Computed values

When unstrained Al2O11Si4 (P-1) is measured, the volume is 13.02 Å³/atom (diffraction). Calculations on dehydroxylated pyrophyllite (Al2O11Si4) (under biaxial strain of +1.5% in the (001) plane) with rVV10 yield a mean atomic volume of 13.5 Å³ per atom.
Calculations on Br3CsPb (R-3c, No. 167) (under biaxial strain of -1.5% in the (0001) plane) with PBEsol yield a strain energy of 1.572 meV per atom and a mean biaxial stress (tension positive) of -0.418 GPa.
Calculations on MnPd7 (Fm-3m) (on the lattice of MnFe7) with PBEsol (remark: without LO-TO splitting) yield a highest phonon wavenumber at q = 0 (without LO–TO splitting) of 482 cm^-1.
With OFR2, we obtain for AlNb3SnV3 (R3, No. 146) an electronic density of states near the Fermi level (within about 0.2 eV) of 1.404 states/eV per atom.
With PET-OMAD-S (machine-learned potential), we obtain for MgBe2Zn2S5 (R3m) a lowest optical phonon frequency at Γ (imaginary shown as negative) of 45.99 cm^-1, a Tr(κL)/3 at 300 K of 15.37 W m-1 K-1, a κL perpendicular to c at 300 K of 19.59 W m-1 K-1, a lattice thermal conductivity parallel to c (300 K) of 6.914 W m-1 K-1 and a lattice thermal conductivity (κxx + κyy + κzz)/3 at 300 K with one isotope per element of 16.10 W m-1 K-1.
With PET-OMat-S+D3(BJ) (machine-learned potential), we obtain for In3Ga2Al2As7 (R3m) a K0 of 62 GPa.
Calculations on Al3Ga2P3Se3 (Pmm2, No. 25) with r2SCAN yield a directionally averaged hole effective mass (harmonic mean) of 0.809 m_0, a highest zone-center phonon frequency of the computed cell of 452.4 cm^-1 and an excess enthalpy over a mechanical mixture of Pmm2 Ga5P3Se3 and Pmm2 Al5P3Se3 of -8.620 meV per atom.
With PET-OMAD-S (machine-learned potential), we obtain for PV (I41md, No. 109) (remark: without LO-TO splitting) a highest phonon wavenumber at q = 0 (without LO–TO splitting) of 421 cm^-1.
Calculations on Al2Pd (Fm-3m, No. 225) with SCAN+rVV10 yield an electronic density of states near the Fermi level (within about 0.4 eV) of 0.385 states/eV per atom.
Calculations on Ba3SeTe2 (P-3m1, No. 164) with PBE0 yield a calculated lowest direct bandgap of 3.442 eV.
With r2SCAN, we obtain for LaPd2Ga (R-3m) an electronic density of states near the Fermi level (within about 0.2 eV) of 0.521 states/eV per atom, a ⟨vF⟩ of 5.681 10⁵ m/s, a free-carrier plasma energy averaged over all directions of 5.370 eV, an ωp (basal plane) of 6.022 eV, a free-carrier plasma energy in the c direction of 3.741 eV and a (ρλ)_avg over directions of 11.74 10⁻¹⁶ Ω m².
Calculations on HgMg3O4 (P3m1, No. 156) with PBEsol+U (remark: doubtful: the gap is so narrow that the bands may be inverted) yield an effective mass of electrons of 0.19 m_0.
Calculations on BaGaNiPd (R3m, No. 160) with r2SCAN yield a calculated band-gap energy of 0.00 eV.
With SCAN+rVV10, we obtain for Be4CdS2Se3 (Imm2, No. 44) (+3% [010] uniaxial strain) a strain energy of 5.611 meV per atom and a σ_uniaxial (tensile > 0) of 3.271 GPa.
Calculations on CHf2O (P4/nmm, No. 129) with GAM yield a mean atomic volume of 12.3 Å³ per atom.
With HSE06, we obtain for InGa5As6 (P31m) a calculated band-gap energy of 1.01 eV.
With r2SCAN, we obtain for AlFO4SiSr (C2/c, No. 15) a highest zone-center phonon frequency of the computed cell of 942.5 cm^-1.
With CAM-B3LYP, we obtain for Li2Te4ThZn (P2/m, No. 10) (remark: without LO-TO splitting) a highest phonon wavenumber at q = 0 (without LO–TO splitting) of 282 cm^-1.
In experiments on unstrained CrPt3 (Pm-3m), the volume is 14.52 Å³/atom (diffraction). With PBEsol, we obtain for L12 CrPt3 (under biaxial strain of +1.5% in the (110) plane) a mean atomic volume of 14.7 Å³ per atom.
Calculations on ScGaBi2S6 (Pm) with LDA yield a calculated band-gap energy of 0.70 eV.
Calculations on CMo2N3Nb2 (Pm, No. 6) with PBEsol yield a Debye temperature from elastic wave velocities of 787.4 K.
With PBEsol, we obtain for V6RhNi (Pm-3) a lowest optical phonon frequency at Γ (imaginary shown as negative) of 147.8 cm^-1, an electron-phonon coupling parameter of 0.474 and an electronic mean free path at T = 300 K of 2.521 nm.
With LDA, we obtain for C2Ge3Sn (Cm, No. 8) (pressurized to 4 GPa) (remark: doubtful) an electronic density of states near the Fermi level (within about 0.2 eV) of 0.237 states/eV per atom.
Calculations on As2Ca2CsK (P4mm, No. 99) with PBEsol yield an E_form of -0.86 eV/atom.
Calculations on AlInTe2 (I222, No. 23) with optB86b-vdW (remark: doubtful: it includes the strain energy of another functional's geometry) yield an excess enthalpy over a mechanical mixture of I4/mcm InTe and I4/mcm AlTe of 9.965 meV per atom.
Calculations on HfMo2O8 (P-3m1, No. 164) (under biaxial strain of -2.4% in the (0001) plane) with vdW-DF2 yield a mean atomic volume of 17.2 Å³ per atom.
When unstrained Ca3OSi (Imma) is measured, the band gap is 0.87 eV (powder, diffuse reflectance). With r2SCAN, we obtain for Ca3OSi (Imma, No. 74) (under biaxial strain of -1% in the (001) plane) a calculated lowest direct bandgap of 0.245 eV.
With HISS, we obtain for AgBTe2 (C2/m) a mean atomic volume of 25.0 Å³ per atom.
Calculations on InLaTe2 (R3m) with PBEsol yield a calculated lowest direct bandgap of 1.207 eV.
With r2SCAN, we obtain for Hg7S3SeTe3 (R3m, No. 160) a mean atomic volume of 30.4 Å³ per atom.
As measured, B2BaO6Ti (R-3) has a volume of 11.92 Å³/atom (diffraction). Calculations on dolomite-type B2BaO6Ti with r2SCANh yield a mean atomic volume of 12.0 Å³ per atom.
Calculations on Bi2Se3 (P21/m) with r2SCAN yield a distance from bismuth to the closest atom in its first coordination shell of 2.840 Å and a longest Bi bond length in the first coordination shell of 3.098 Å.